Computed values

We ran r²SCAN+rVV10 on Y3Pd3Sb4 (space group I-43d) and found that its net magnetization is 0.0 μ_B/atom.
We ran r²SCAN+rVV10 on the (100) surface of CaGa2Te4 (space group I422) and found that its valence band maximum below the vacuum level is 5.7 eV.
We ran r²SCANh on CaGe2O5 (space group Pbam) and found that its static dielectric constant ε0 is 10. Experiment gives CaGe2O5 (phase not stated) a static permittivity of 10.9 (ceramic, at 10 GHz).
When Si2Te (space group Cmcm) is calculated with Boltzmann equation in r²SCAN+rVV10, the off-diagonal fraction κOD/κL at 300 K (BTE, r2SCAN) is 0.38 % and the ⟨Γ/ω⟩ (phonon BTE, r2SCAN, 300 K) is 0.78 %.
We ran r²SCAN+rVV10 on Ag2CdSnSeS3 (space group Pc) and found that its modulus of elasticity in shear is 12 GPa and its tensile modulus is 35 GPa.
We ran phonons alone in r²SCAN, at 300 K on FeB-type ZrSi and found that its electronic mean free path ℓ at T = 300 K from r²SCAN, with any spin–orbit coupling correction included is 17.1 nm and its resistivity due to electron-phonon scattering at 300 K is 19.72 uOhm cm. When it is measured, the resistivity is 49.4 μΩ cm (B27).
When Li2Ga7 (space group R3m) is calculated with r2SCAN meta-GGA, the high-frequency relative permittivity is 25.95, the lowest zone-center optical phonon frequency is 66 cm⁻¹ and the wavenumber of the highest vibrational mode at the Brillouin zone center with TO–LO splitting is 322 cm⁻¹.
When Sr5Sn2As6 (space group Pbam) is calculated with r2SCAN meta-GGA, the calculated EP at the smallest direct gap is 0.33 eV.
We ran r2SCAN meta-GGA on gamma-brass Au5Cd8 and found that its E_form is -0.2 eV per atom.
When Hf2S (space group P63/mmc) is calculated with r²SCAN, with independent particles, the k (film, λ = 365 nm) is 1.80 and the film RI at 365 nm is 2.43.
We ran Boltzmann equation in r²SCAN+rVV10 on Pd(HF2)F4 (space group C2/c) (temperature: 300) and found that its mean fractional phonon linewidth ⟨Γ/ω⟩ at T = 300 K from r²SCAN is 8.4 %.
We ran optB86b-vdW on HBr phase III and found that its volumetric mass density is 3.08 g/cm3 and its energy above the convex hull of competing phases is -136 meV atom⁻¹. Experimentally, HBr (cubic, Fm-3m) has a density of 2.78 g/cm³ (100 K).
We ran Boltzmann transport with scattering in proportion to the density of states (r²SCAN's bands fitted to HSE06's, with spin-orbit coupling) on PbSb2Te4 (space group R-3m) (temperature: 600, bands: hse06, doping: 20) and found that its thermoelectric power for 10²⁰ electrons/cm³ at 600 K assuming a relaxation time inversely proportional to the density of states is -15 uV/K and its Seebeck coefficient at 600 K and a hole concentration of 10²⁰ cm⁻³ (scattering rate proportional to the DOS) is 11 uV/K.
When Zr3AlN (space group Cmcm) is calculated with isotropic Eliashberg theory in r²SCAN, the superconducting transition temperature from isotropic Eliashberg theory is 0.2 K.
When ZrBi (space group Cmcm) is calculated with vdW-DF-cx, the atomic volume is 25 Å³ per atom. In experiments on ZrBi (Cmcm), the volume is 24.80 Å³/atom (293 K, diffraction).
When Mg4MnB10 (space group P6/mmm) is calculated with r2SCAN meta-GGA, the volumetric mass density is 3.12 g/cm3, the energy above the convex hull of competing phases is 26 meV atom⁻¹, the E_coh per atom is 5.01 eV per atom and the DOS at EF is 0.25 per eV per atom.
We ran G0W0@r²SCAN on C6ON4 (space group P2_1/c) and found that its calculated lowest direct QP bandgap (G0W0, before subtracting the exciton binding energy) is 8.46 eV.
When a (102) slab of ZnAl2GeN4 (space group I-42m) is calculated with r²SCAN+rVV10, the valence band maximum below the vacuum level is 5.4 eV.
We ran DD-RSH-CAM with spin-orbit coupling on RbNaTa2O6 (space group P4/mmm) and found that its calculated electronic band gap is 4.5 eV.
When LaCuOSe (space group P4/nmm) (temperature: 300, grain: 20) is calculated with Boltzmann equation in PET-MAD, on a structure that the potential relaxed and DFT didn't, the MLIP-BTE average phonon linewidth normalized by frequency at 300 K is 10.89 %.
We ran HSE06 hybrid DFT on PbGa4O8 (space group C2/m) and found that its calculated smallest valence-to-conduction band separation at the same k-point is 3.18 eV, its volumetric mass density is 6.58 g/cm3 and its energy above the convex hull of competing phases is 21 meV atom⁻¹.
When ZrGeO4 (space group I4_1/amd) is calculated with r2SCAN meta-GGA, the volumetric mass density is 5.34 g/cm3, the energy above the convex hull of competing phases is 23 meV atom⁻¹ and the E_coh per atom is 6.23 eV per atom.
When sulvanite-type Cu3TaTe4 is calculated with r2SCAN meta-GGA, the lattice thermal conductivity κa at 300 K from r2SCAN BTE calculations is 4.38 W/m·K, the component of the lattice thermal conductivity tensor along b at 300 K (DFT-r2SCAN, BTE) is 4.38 W/m·K, the κL,c(300 K) from DFT (r2SCAN) + phonon BTE is 4.38 W/m·K, the phonon mean free path at 50% cumulative lattice thermal conductivity at 300 K (BTE, r2SCAN) is 68.6 nm, the isotope-pure κph at T = 300 K, averaged over directions (BTE, r2SCAN) is 4.43 W/m·K and the Γ_4ph/Γ_total of heat-carrying phonons at 300 K (r2SCAN, BTE) is 7.9 %.
When TlTcO3 (space group Pm-3m) is calculated with r2SCAN meta-GGA, the solar absorptance of a flat surface is 53 %, the visible light transmittance of a film 10 nm thick is 65 %, the localised surface plasmon Q factor (−ε1/ε2) for 633 nm light is 0.66, the R at 633 nm is 51 % and the CIELAB a* − b* is 3.2.
When Y3GaSe2 (space group Immm) is calculated with Boltzmann equation in r²SCAN, the off-diagonal fraction κOD/κL at 300 K (BTE, r2SCAN) is 0.93 % and the ⟨Γ/ω⟩ (phonon BTE, r2SCAN, 300 K) is 0.41 %.
We ran r2SCAN meta-GGA on Sr3Ge2N2 (space group P2_1/m) and found that its smallest principal value of the plasma frequency tensor is 0.49 eV, its largest principal value of the plasma frequency tensor is 3.89 eV, its a-axis plasma frequency is 0.52 eV, its plasma frequency ωp along b is 3.89 eV, its plasma frequency ωp along c is 0.61 eV and its root-mean-square Fermi speed ⟨v_F²⟩^(1/2) is 5.43 10⁵ m/s.
When NaBa2ReO6 (space group I4/m) (temperature: 300) is calculated with r2SCAN meta-GGA, the highest principal lattice thermal conductivity (LTC) at 300 K from an r2SCAN phonon BTE calculation is 1.32 W/m·K, the isotope-pure κph at T = 300 K, averaged over directions (BTE, r2SCAN) is 1.28 W/m·K, the Γ_4ph/Γ_total of heat-carrying phonons at 300 K (r2SCAN, BTE) is 29.9 %, the phonon mean free path at 50% cumulative lattice thermal conductivity at 300 K (BTE, r2SCAN) is 3.3 nm, the lattice thermal conductivity κa at 300 K from r2SCAN BTE calculations is 1.32 W/m·K and the component of the lattice thermal conductivity tensor along b at 300 K (DFT-r2SCAN, BTE) is 1.32 W/m·K.
When HoCrO4 (space group I41/amd) is calculated with r²SCAN+U, quasi-harmonic to first order, the average linear thermal expansion coefficient at 300 K (r2SCAN+U) is 3.7 ppm/°C, the r2SCAN+U mean CLTE, 300 K to 1000 K is 4.7 ppm/°C, the average Grüneisen parameter at 300 K (r2SCAN+U) is 0.65 and the (∂p/∂T)_V (300 K, r2SCAN+U) is 1.56 MPa/K.
We ran r2SCAN meta-GGA on Zr2NiSi (space group P2_1/m) and found that its volumetric mass density is 6.40 g/cm3, its energy above the convex hull of competing phases is 47 meV atom⁻¹, its E_coh per atom is 5.89 eV per atom and its DOS at EF is 0.80 per eV per atom.
We ran Boltzmann equation in r²SCAN+rVV10 on Mg2In2S5 (space group P-3m1) and found that its off-diagonal fraction κOD/κL at 300 K (BTE, r2SCAN) is 3.06 %, its κL anisotropy (max/min) at 300 K from the r²SCAN phonon BTE is 5.90, its minimum over directions of the lattice thermal conductivity (LTC) at 300 K using r²SCAN with a dispersion correction is 1.34 W/m·K, its mode-averaged phonon linewidth normalized by frequency at 300 K in r2SCAN with van der Waals corrections is 2.4 % and its direction-averaged lattice contribution to the thermal conductivity at 300 K from Boltzmann transport theory at the r2SCAN level is 5.73 W/m·K.
We ran r2SCAN meta-GGA on a (210) slab of Zr5CrSb2 (space group I4/mcm) and found that its surface energy per unit area is 1.5 J/m².
We ran r²SCAN, Reuss's bound at 300 K on Fe2Ni3 (space group I4/mmm) and found that its r2SCAN-calculated K_Reuss at 300 K is 188.8 GPa.